Simulation summary

r2SCAN meta-GGA run on Ba2Mg4Au2ZnCd (space group P4mm) finished: cell parameter a = 4.556 Å, lattice parameter c = 25.42 Å, mass per unit volume = 5.941 g/cm³, avg. NN distance rNN = 2.958 Å
r2SCAN+D3(BJ) run on C8H7Cl4N2O2 (space group P21/m), external pressure of 3 GPa finished: cell parameter a = 3.557 Å, unit-cell edge length b = 16.11 Å, lattice parameter c = 8.478 Å, mass per unit volume = 2.132 g/cm³, avg. NN distance rNN = 1.266 Å, d_min(H–first shell) = 1.013 Å [experiment: C8H7Cl4N2O2 (P21/m): a = 3.793, b = 16.716, c = 8.855 Å (single crystal, 100 K, single-crystal X-ray diffraction, on the paper's own axes)]
r2SCAN meta-GGA run on Ni2In-type Cu2In finished: cell parameter a = 4.416 Å, lattice parameter c = 5.297 Å, mass per unit volume = 8.980 g/cm³, avg. NN distance rNN = 2.583 Å, shortest distance between copper and a neighbouring atom = 2.550 Å [experiment: a = 4.29 Å (NiAs type, room-temperature phase)]
r2SCAN meta-GGA run on Rb2NiF5 (space group P4/mmm), spins alternating (001) planes finished: cell parameter a = 5.980 Å, lattice parameter c = 3.996 Å, mass per unit volume = 3.773 g/cm³, avg. NN distance rNN = 2.118 Å
r2SCAN meta-GGA run on VTi2Si3C6 (space group P3m1), [11-20] axis strained uniaxially by +2% finished: cell parameter a = 3.170 Å, lattice parameter c = 15.77 Å, mass per unit volume = 3.622 g/cm³, avg. NN distance rNN = 1.921 Å, d_min(Si–first shell) = 1.884 Å, longest Si bond length in the first coordination shell = 1.941 Å
HSE06 hybrid DFT run on hexagonal LiO (space group P63/mmc), -1.5% uniaxial strain along [1-100] finished: cell parameter a = 3.089 Å, lattice parameter c = 7.616 Å, mass per unit volume = 2.396 g/cm³, avg. NN distance rNN = 1.762 Å, d_min(Li–first shell) = 1.937 Å, longest Li bond length in the first coordination shell = 2.146 Å [experiment: unstrained LiO (P63/mmc): density 2.36 g/cm³ (given as specific gravity); unstrained LiO (P63/mmc): a = 3.183, c = 7.726 Å (diffraction)]
HSE06 hybrid DFT run on Al4SnSiTe2 (space group I-4), -1% equibiaxial strain in (001) finished: cell parameter a = 6.017 Å, lattice parameter c = 12.33 Å, mass per unit volume = 3.792 g/cm³, avg. NN distance rNN = 2.535 Å, d_min(Al–first shell) = 2.436 Å, longest Al bond length in the first coordination shell = 2.754 Å
r2SCAN meta-GGA run on In3AlP2Sb2 (space group Amm2), [100] axis strained uniaxially by +2% finished: cell parameter a = 4.433 Å, unit-cell edge length b = 8.613 Å, lattice parameter c = 12.15 Å, mass per unit volume = 4.847 g/cm³, avg. NN distance rNN = 2.579 Å, d_min(P–first shell) = 2.439 Å
DFT (PBEsol) run on EuAgTeF (space group P4/nmm), [110] axis strained uniaxially by -3% finished: cell parameter a = 4.164 Å, lattice parameter c = 9.638 Å, mass per unit volume = 8.082 g/cm³, avg. NN distance rNN = 2.679 Å, d_min(Te–first shell) = 2.861 Å, longest Te bond length in the first coordination shell = 2.861 Å
r2SCAN meta-GGA run on SrZnBiF (space group P4/nmm), +1.5% equibiaxial strain in (001) finished: cell parameter a = 4.434 Å, lattice parameter c = 9.377 Å, mass per unit volume = 6.863 g/cm³, avg. NN distance rNN = 2.676 Å, d_min(Sr–first shell) = 2.541 Å, longest Sr bond length in the first coordination shell = 2.541 Å
r2SCAN meta-GGA run on In4Al2NP5 (space group Pm) finished: cell parameter a = 6.860 Å, unit-cell edge length b = 3.964 Å, lattice parameter c = 9.718 Å, mass per unit volume = 4.287 g/cm³, avg. NN distance rNN = 2.339 Å, angle between the a and c axes of the conventional cell = 90.30 degrees
DFT (PBEsol) run on FeGa4Al (space group I4/mcm) finished: cell parameter a = 6.207 Å, lattice parameter c = 9.498 Å, mass per unit volume = 6.566 g/cm³, avg. NN distance rNN = 2.491 Å, d_min(Al–first shell) = 2.374 Å, longest Al bond length in the first coordination shell = 2.374 Å